Al4Sb3As (space group P-43m, no. 215)
functional: PET-MAD-S 1.6 (machine-learned potential)
volume: 27.8 Å³ per atom

In3Al3As2PBi3 (space group Cm, no. 8)
functional: r2SCAN+rVV10
volume: 29.4 Å³ per atom

SnSi3 (space group P1, no. 1)
functional: GGA-PBEsol
volume: 20.7 Å³ per atom

In2GaAlN4 (space group Cm, no. 8)
functional: MACE-MPA-0 (machine-learned potential)
volume: 13.4 Å³ per atom

ScF3 (space group R-3c)
functional: GGA-PBEsol
volume: 16.2 Å³ per atom
observed: ScF3 (Pm-3m): volume = 16.15 Å³/atom (300 K, diffraction)

MgZn2Te3 (space group P3m1, no. 156)
functional: GGA-PBEsol
volume: 29.7 Å³ per atom

Be (space group P63/mmc)
functional: PET-OMAD-S (machine-learned potential)
volume: 7.8 Å³ per atom
observed: volume = 8.11 Å³/atom (diffraction)

Sr2ZrTiO6 (space group P4mm, no. 99)
functional: GGA-PBEsol
volume: 13.1 Å³ per atom

InGaSSe (space group R3m, no. 160)
functional: PBE+D3(BJ)
volume: 25.2 Å³ per atom

SiGe2 (space group C222_1, no. 20)
functional: r²SCAN
volume: 20.0 Å³ per atom

CsCl-type YIr
functional: SevenNet-0 (machine-learned potential)
volume: 20.3 Å³ per atom
observed: volume = 19.65 Å³/atom (diffraction)

Ta2NbGe3Si3 (space group C2)
functional: GGA-PBEsol
volume: 15.1 Å³ per atom